Computed values

We ran AM05 on LiAlSi in F-43m and found that its Hill-averaged shear modulus GH is 56.14 GPa, its isotropic Young's modulus in the Voigt–Reuss–Hill (VRH) scheme is 131.2 GPa, its elastic tensor component C11 is 132.0 GPa, its elastic tensor component C12 is 33.03 GPa, its elastic tensor component C44 is 61.08 GPa and its Poisson's ratio (Voigt–Reuss–Hill average) is 0.169. We ran HISS+SOC on Li2InBiTe4 in P2/m and found that its conduction-band effective mass is 0.35 mₑ. When MoCoP in P-62m is calculated with MACE-MPA-0 (machine-learned potential), the enthalpy of formation is -0.62 eV per atom. When NbWSSe3 in P3m1 is calculated with BEEF-vdW, the calculated bandgap is 0.00 eV. We ran PBEsol on TiPt in Cmcm and found that its electronic density of states near the Fermi level (within about 0.2 eV) is 0.886 states/eV per atom, its ⟨vF⟩ is 2.644 10⁵ m/s, its polarization-averaged intraband plasma energy is 3.673 eV and its mean ρ0 × λ over crystal directions is 12.43 10⁻¹⁶ Ω m². When Hf2N2S in P-3m1 is calculated with r2SCAN, the density is 9.808 g/cm^3, the mean nearest-neighbour distance is 2.247 Å, the cell length a is 3.569 Å, the c is 6.400 Å and the shortest interatomic distance involving Hf is 2.108 Å. We ran PBEsol on Mg2Zn2STe3 in Pmm2 (in the Mg2Cd2STe3 lattice) and found that its calculated bandgap is 0.94 eV. We ran PBEsol on In2GaP3 in Cmc21 and found that its average volume per atom is 23.5 A^3/atom. When Cs2RbInF6 in R-3 is calculated with SCAN+rVV10, the enthalpy of formation is -3.03 eV per atom. We ran PBEsol on Ti2WSi2 in P4/mbm and found that its electronic density of states near the Fermi level (within about 0.2 eV) is 0.403 states/eV per atom, its Hill-averaged shear modulus GH is 126.2 GPa, its isotropic Young's modulus in the Voigt–Reuss–Hill (VRH) scheme is 310.8 GPa, its elastic tensor component C11 is 387.3 GPa, its elastic tensor component C12 is 141.3 GPa and its elastic tensor component C13 is 117.9 GPa. We ran PBE0+SOC on Pb2CdSnTe4 in R3m and found that its average volume per atom is 32.2 A^3/atom. When V4SiS8 in F-43m is calculated with PBEsol, the electronic density of states near the Fermi level (within about 0.4 eV) is 0.568 states/eV per atom, the near-EF spin polarization is 6.95 % and the maximum local spin moment is 0.374 μ_B. We ran PBEsol on Ru2NiGa in P4/mmm and found that its average volume per atom is 12.6 A^3/atom. When WV2 in I41/amd is calculated with r2SCAN, the average volume per atom is 14.1 A^3/atom. We ran HSE06 on SnSi4C in Imm2 (under 8 GPa) and found that its calculated bandgap is 0.00 eV. When NaLi3Te2 in P-4m2 is calculated with PBEsol, the enthalpy of formation is -0.96 eV per atom. We ran SevenNet-0 (machine-learned potential) on Ba2CrVSO5 in I4mm (in the Ba2CrNbSO5 lattice) (remark: without LO-TO splitting) and found that its ω_max(Γ) is 586 cm⁻¹. When MgHg6Se6Te in R3m is calculated with PBEsol, the Hill-averaged shear modulus GH is 13.82 GPa, the isotropic Young's modulus in the Voigt–Reuss–Hill (VRH) scheme is 37.88 GPa, the elastic tensor component C11 is 72.67 GPa, the elastic tensor component C12 is 39.49 GPa, the elastic tensor component C13 is 34.54 GPa and the elastic tensor component C33 is 76.96 GPa. When KSbS2 in C2/c is calculated with DSH, the calculated bandgap is 2.83 eV. In experiments on it, the band gap is 1.67 eV (polycrystal, 300 K, database entry flagged as not calculated). When PtIn4 in Pm-3m is calculated with SOGGA (remark: without LO-TO splitting), the ω_max(Γ) is 250 cm⁻¹. We ran HISS on Cu2GeS3 in Imm2 (remark: doubtful) and found that its calculated bandgap is 1.02 eV. In the lab, Cu2GeS3 (Cc) shows a band gap of 1.65 eV (powder, 295 K, quantum-efficiency edge). We ran MGGAC on MoGaO4 in Cmmm and found that its electronic density of states near the Fermi level (within about 0.2 eV) is 0.167 states/eV per atom. When La2Ni8PtSi in Immm is calculated with HSE06, the calculated bandgap is 0.00 eV. When Zn2SeS in P-4m2 (3 + 3 superlattice) is calculated with PET-OMat-S (machine-learned potential), the lattice thermal conductivity at room temperature, averaged over x, y and z is 11.84 W/m·K, the lattice contribution to the thermal conductivity normal to the c axis at room temperature is 12.49 W/m·K, the κL,c(300 K) is 10.55 W/m·K and the isotropic average of the lattice thermal conductivity tensor at room temperature in the absence of isotopic disorder is 12.29 W/m·K. We ran PET-OMAD-S (machine-learned potential) on WIr in P4/mmm and found that its average volume per atom is 14.7 A^3/atom. In experiments on WIr (Pmma), the volume is 14.78 Å³/atom (diffraction). When CsNa2RhCl6 in R-3 (in the CsAg2RhCl6 lattice) is calculated with PBEsol, the wavenumber of the lowest-lying optical phonon at the Brillouin zone centre (negative if imaginary) is 43.78 cm⁻¹, the ⟨ε∞⟩ is 2.872, the long-wavelength index of refraction (isotropic average) is 1.695 and the extraordinary minus ordinary refractive index is -0.084. We ran r2SCAN on FeBiTe in P21/c and found that its enthalpy of formation is 0.16 eV per atom. When MgZnO2 in R3m (under 4 GPa) is calculated with PET-OMat-S (machine-learned potential), the average volume per atom is 11.9 A^3/atom. When CuGaW2O6 in R3 (+0.8% (0001) biaxial strain) is calculated with r2SCAN, the strain along the (0001) plane normal is -0.713 %. When ScTaMo4 in F-43m is calculated with HSE06, the calculated bandgap is 0.00 eV. When Sb3AlN3P in P3m1 is calculated with HSE06, the enthalpy of formation is 0.55 eV per atom. We ran SevenNet-l3i5+D3(BJ) (machine-learned potential) on wurtzite BeS in P63mc (+1.5% biaxial strain parallel to (11-20), zero out-of-plane strain) (remark: without LO-TO splitting) and found that its ω_max(Γ) is 582 cm⁻¹.